First-principles data

crystal  functional  lattice parameter a [Å]  lattice constant b [Å]  lattice parameter c [Å]  experimental value
RuB2-type osmium diboride  revPBE  2.896  4.711  4.102  a = 4.685, b = 2.873, c = 4.077 Å (orthorhombic, powder XRD, on the paper's own axes)